DFT results

In the lab, unstrained LiO (P63/mmc) shows a = 3.142, c = 7.65 Å (experimental geometry quoted from Föppl) and a density of 2.31 g/cm³. When Föppl-structure dilithium peroxide ([112̄0] axis strained uniaxially by -1.5%) is calculated with r2SCAN, the a is 3.103 Å, the c-axis lattice parameter is 7.591 Å, the ρ is 2.430 g cm⁻³, the mean NN distance is 1.779 Å, the distance from oxygen to the closest atom in its first coordination shell is 1.537 Å and the maximum first-shell bond length around oxygen is 1.537 Å. In experiments on Ga2O3 (C2/m), a = 4.982, c = 13.433 Å (298 K, on the paper's own axes). In experiments on unstrained Ga2O3 (β, C2/m), the density is 5.88 g/cm³ (X-ray density). When beta-gallium sesquioxide (biaxially strained by +1.2% in the (100) plane) is calculated with r2SCAN, the a is 12.11 Å, the unit-cell parameter b is 3.075 Å, the c-axis lattice parameter is 5.878 Å, the ρ is 5.871 g cm⁻³, the mean NN distance is 1.865 Å and the distance from oxygen to the closest atom in its first coordination shell is 1.840 Å. When Al₄AsP₃ [R3m] (biaxially strained by -1% in the (0001) plane) is calculated with r2SCAN, the a is 3.866 Å, the c-axis lattice parameter is 38.46 Å, the ρ is 2.760 g cm⁻³, the mean NN distance is 2.372 Å, the distance from phosphorus to the closest atom in its first coordination shell is 2.367 Å and the maximum first-shell bond length around phosphorus is 2.370 Å. When CdIn2S2Se2 [C2] is calculated with r2SCAN, the a is 8.187 Å, the unit-cell parameter b is 11.38 Å, the c-axis lattice parameter is 5.811 Å, the ρ is 4.815 g cm⁻³, the mean NN distance is 2.528 Å and the ∠(a, c) of the conventional cell is 134.1 °.